* MnCoB2 in Pmn2_1, no. 31: RPBE net magnetization 0.5 μB/atom [lab value: Co0.5Mn0.5B (alloy, Pnma): saturation moment per atom = 0.4245 μB (VSM)]
* VMnB4 in Pmmm, no. 47: MACE-MPA-0 (machine-learned potential) softest optical mode frequency at q = 0 (negative if unstable) 177.5 cm-1
* InGaNAs in Cm, no. 8: HSE06 theoretical E_gap 0.0 eV
* SrMg2 in Fd-3m, no. 227: r2SCAN density of states within about 0.4 eV of the Fermi energy 0.694 states/eV per atom
* ZrPtS2Se2 in P2/m, no. 10: PBE+D3(BJ) crystallographic density Dx 6.609 g/cm3, ⟨dNN⟩ 2.496 Å, a 5.889 Å, length of lattice vector b 3.684 Å, c-axis lattice parameter 5.923 Å, β (conventional cell) 96.38 °
* TlCl in Cmcm: rev-vdW-DF2 θD^el 107.5 K [lab value: TlCl (Pm-3m): Debye temperature = 125 K (from elastic constants)]
* B1 scandium nitride, uniaxial strain ε = +1% along [001]: PET-MAD-S 1.6 (machine-learned potential) total energy per atom referenced to zero strain 1.198 meV/atom, uniaxial tensile stress (negative in compression) 3.514 GPa
* SbTaBi2Br2 in P-6m2, no. 187, at the lattice parameters of SbTaBi2Cl2: PBE+D3(BJ) density of states within about 0.2 eV of the Fermi energy 0.462 states/eV per atom
* Cu4In3Sn in Pmm2, no. 25: PBE density of states within about 0.2 eV of the Fermi energy 0.330 states/eV per atom
* Mn2FeCo in P4/mmm, no. 123, uniaxial strain ε = +2% along [001]: LDA (remark: doubtful: it includes the strain energy of another functional's geometry) total energy per atom referenced to zero strain 4.436 meV/atom
* Zr3TiO8 in I-42m, no. 121, under biaxial strain of -1% in the (110) plane: PBEsol average volume per atom 11 Å³ per atom
* Rb2MnF6 in Fm-3m, +1.6% biaxial strain in the (111) plane: r2SCAN maximum atom-resolved spin moment 2.789 Bohr magnetons
* SnTiS2Se2 in P3m1, no. 156: LDA (VWN) density of states within about 0.2 eV of the Fermi energy 0.567 states/eV per atom
* RbGa3 in I-4m2, no. 119, under biaxial strain of -1.2% in the (100) plane: SevenNet-0+D3(BJ) (machine-learned potential) average volume per atom 25 Å³ per atom
* Pb2Bi2Te5 in Cm, no. 8: HSE03 theoretical E_gap 0.3 eV
* SnGe5Si2 in R3m, -0.75% biaxial strain in the (0001) plane: PBE strain component in the direction normal to (0001) 0.306 %